Calculated properties

Formula & Space group & Case & observed & Functional & Remark & Result \\
\hline
orthorhombic GeS & Pnma & sheet, 3 layers & bulk GeS (Pnma): smallest direct gap 1.59 eV (single crystal, 295 K, photoreflectance) & HSE & - & calculated direct band gap 2.186 eV \\
hexagonal tin germanide (SnGe) & P63/mmc & - & - & r²SCAN & - & electronic DOS in a window of about ±0.2 eV centered on the Fermi energy 0.484 states/eV per atom; average electron speed at the Fermi level 10.19 10⁵ m/s \\
Au5Ag & C2/m & (110) surface, 8.2 Å film & - & GGA-PBE & doubtful: it includes the strain energy of another functional's geometry & γ_surf 0.99 J/m^2 \\
tetragonal intermetallic W2Mo & I4/mmm & (0 0 1) surface, film 18.9 angstroms in thickness & - & GGA-PBE & - & work function Φ 3.39 eV \\
PtCu5 & P-3m1 & - & - & DFT-LDA & - & calculated bandgap energy 0.00 eV \\
trigonal SnSi2CGe2 & P3m1 & neutral Si_Ge (next to 4 Si), 24-atom supercell & - & HSE & - & calculated HOMO-LUMO gap 0.050 eV \\
shandite-type Sn2Co3S2 & - & - & volume 15.54 Å³/atom (diffraction) & GGA-PBE & - & cell volume per atom 16.2 Å³ per atom \\
AgHF2 & R-3m & neutral F vacancy, 52-atom cell & - & GGA-PBEsol & - & total magnetization of the cell 1 μ_B; largest atomic spin magnetic moment 0.207 μ_B \\
orthorhombic Mo2GeSi3 & Amm2 & (0 1 0) surface, film 6.8 angstroms in thickness & - & r²SCAN & - & work function Φ 4.19 eV \\
hexagonal VWS2Te2 & P-6m2 & - & - & r²SCAN+rVV10 & - & electronic DOS in a window of about ±0.4 eV centered on the Fermi energy 0.269 states/eV per atom; DOS spin polarization near EF -42.41 %; largest atomic spin magnetic moment 1.020 μ_B \\
trigonal ZnHgSeTe & P3m1 & (11-20) surface, film 6.4 angstroms in thickness & - & r²SCAN+D4 & - & calculated bandgap energy 1.82 eV \\
monoclinic indium gallium aluminum nitride (In2GaAl3N6) & Cm & C_N (next to 3 Al and 1 In), site fraction 1/18 & - & r²SCAN+D4 & doubtful: it includes the strain energy of another functional's geometry & ΔE_sub 4.39 eV \\